Simulation summary

zinc monoxide, isolated sheet, at the lattice parameters of NiO by LDA => density of states within about 0.4 eV of the Fermi energy 0.163 states/eV per atom
TaMo (Cmmm), +1.6% biaxial strain in the (001) plane, other dimensions held by optB88-vdW => density of states within about 0.2 eV of the Fermi energy 0.737 states/eV per atom, mean Fermi speed 6.469 10⁵ m/s, E(ε) − E(0) 12.41 meV/atom, mean in-plane normal stress in the tension-positive convention 7.150 GPa
TaCr6Sn2Ge4 (P6/mmm) by PBE => net magnetic moment μ 0.0 μB per atom
monoclinic sodium zinc orthosilicate (Pc, no. 7), ε$_{biax}$ = -1.2% in the (001) plane by PBE (remark: doubtful) => orientationally averaged effective hole mass (harmonic average) 4.818 m₀
orthorhombic SrPbZr$_{2}$O$_{6}$ (Pmm2, no. 25), at the lattice parameters of BaPbZr$_{2}$O$_{6}$ by PBE => calculated band gap E$_{g}$ 3.2 eV
rhombohedral ordered Na$_{0.5}$Li$_{0.5}$NbO$_{3}$ (R3, no. 146), ε$_{biax}$ = +0.5% in the (0001) plane by MACE-MPA-0 (machine-learned potential) => volume 12 Å^3/atom
AgInI2, sheet, +1.6% uniaxial strain along a shortest lattice vector by HSE06@PBE => ionisation energy 6.0 eV
hexagonal Ta$_{2}$WN$_{3}$ (P$\bar{6}$, no. 174) by PBE => volume 11 Å^3/atom
trigonal HfSSe (P3m1, no. 156) by r2SCAN+rVV10 => orientationally averaged effective hole mass (harmonic average) 0.324 m₀, polycrystalline shear modulus in the Voigt-Reuss-Hill approximation 25.96 GPa, VRH Young's modulus 63.18 GPa, C$_{11}$ 140.7 GPa, C$_{12}$ 27.86 GPa
orthorhombic ZrNiGe$_{2}$ (Pmn2$_{1}$, no. 31), ε$_{biax}$ = -2% in the (010) plane by PBEsol => longest center-to-vertex distance in the Zr coordination polyhedron 3.206 Å, out-of-plane strain ε$_{⊥}$ for the (010) orientation 2.306 %
CuCr2Se4 (Fd-3m), +1.6% uniaxial strain along [001] by PBEsol => net magnetic moment μ 0.7 μB per atom [measured: unstrained CuCr2Se4 (Fd-3m): saturation moment per atom = 0.7157 μB (single crystal, magnetization)]
Li2CdZnF6 (R3), -1.5% biaxial strain in the (11-20) plane by SevenNet-l3i5 (machine-learned potential) => volume 12 Å^3/atom
wurtzite beryllium monoxide by GW (G0W0 from PBE) => calculated band gap E$_{g}$ 10.4 eV [measured: band gap = 10.6 eV (wurtzite)]
tetragonal TiCrCN (P4/mmm, no. 123) by PBEsol (remark: not the ground state) => formation energy from the elements -0.8 eV/atom
orthorhombic Mn$_{3}$PdNi$_{4}$ (Cmmm, no. 65) by LDA (remark: doubtful) => density of states within about 0.2 eV of the Fermi energy 0.873 states/eV per atom, DOS spin polarization near E$_{F}$ 27.96 %
tetragonal palladium monosulfide (P4$_{2}$/m, no. 84), at the lattice parameters of PdSe by AM05 => calculated band gap E$_{g}$ 0.0 eV [measured: PdS (P42/m): band gap = 1.6 eV (approximate, n-type)]
MgS (P63mc) by LDA => formation energy from the elements -1.5 eV/atom [measured: MgS (niningerite, Fm-3m): formation enthalpy = -348 kJ/mol, or -1.8 eV/atom (298.15 K)]
tetragonal dirubidium manganese tetrafluoride (I4/mmm, no. 139) by PBEsol (remark: doubtful) => orientationally averaged effective hole mass (harmonic average) 7.499 m₀
BaSrTi2O6 (P4/mmm) by PBE (remark: doubtful: it includes the strain energy of another functional's geometry) => formation energy from the elements -3.3 eV/atom
wurtzite boron nitride, ε$_{biax}$ = -1.6% in the (11$\bar{2}$0) plane by PBEsol => effective mass of electrons 0.40 m₀
trigonal ScBiAl$_{2}$O$_{6}$ (P$\bar{3}$m1, no. 164) by GW (G0W0 from PBEsol) => calculated smallest direct gap 3.636 eV
orthorhombic ordered Ta$_{0.5}$Nb$_{0.5}$N (Imm2, no. 44) by PBEsol => orientationally averaged effective hole mass (harmonic average) 0.154 m₀, polycrystalline shear modulus in the Voigt-Reuss-Hill approximation 259.8 GPa, VRH Young's modulus 625.1 GPa, Hill-averaged Poisson ratio 0.203, polycrystalline P-wave velocity 7.698 km s⁻¹
orthorhombic Ru$_{3}$RhCo$_{2}$Al$_{6}$ (Cmmm, no. 65) by PET-OMat-S (machine-learned potential) => formation energy from the elements -0.7 eV/atom
tetragonal Y$_{2}$CoGa$_{8}$ (P4/mmm, no. 123) by PBEsol => density of states within about 0.4 eV of the Fermi energy 0.365 states/eV per atom
rhombohedral ScGa$_{2}$AlO$_{6}$ (R3, no. 146) by HSE06 => calculated smallest direct gap 5.629 eV
orthorhombic CsAuSe (Cmcm, no. 63) by GW (G0W0 from PBE) => calculated smallest direct gap 3.214 eV
KScSn2O6 (P4/mmm) by r²SCAN => volume 13 Å^3/atom
cubic ruthenium tetraoxide (P$\bar{4}$3n, no. 218), ε$_{biax}$ = -1.2% in the (111) plane by PET-MAD-S 1.6+D3(BJ) (machine-learned potential) => volume 15 Å^3/atom
cubic TiNbRu$_{2}$ (Fm$\bar{3}$m, no. 225) by MACE-MPA-0 (machine-learned potential) => formation energy from the elements -0.5 eV/atom
cubic TaRu$_{2}$Ag (Fm$\bar{3}$m, no. 225), at a pressure of 5 GPa by PBEsol => unit-cell parameter a 6.186 Å, mass per unit volume 13.78 g cm⁻³, mean NN distance 2.679 Å, min. Ta–1NN distance 2.679 Å, longest center-to-vertex distance in the Ta coordination polyhedron 2.679 Å, volume strain ε$_{V}$ -1.918 %
Sr3CaNb2O9 (P-3m1) by PBE => mass per unit volume 4.804 g cm⁻³, mean NN distance 2.134 Å, unit-cell parameter a 5.814 Å, lattice constant c 7.472 Å, ⟨d$_{NN}$⟩ (Ca site, 6-fold coordination) 2.259 Å
orthorhombic ordered Zr$_{0.25}$Hf$_{0.75}$Si (Pmm2, no. 25), at a pressure of 12 GPa by r²SCAN => density of states within about 0.2 eV of the Fermi energy 0.374 states/eV per atom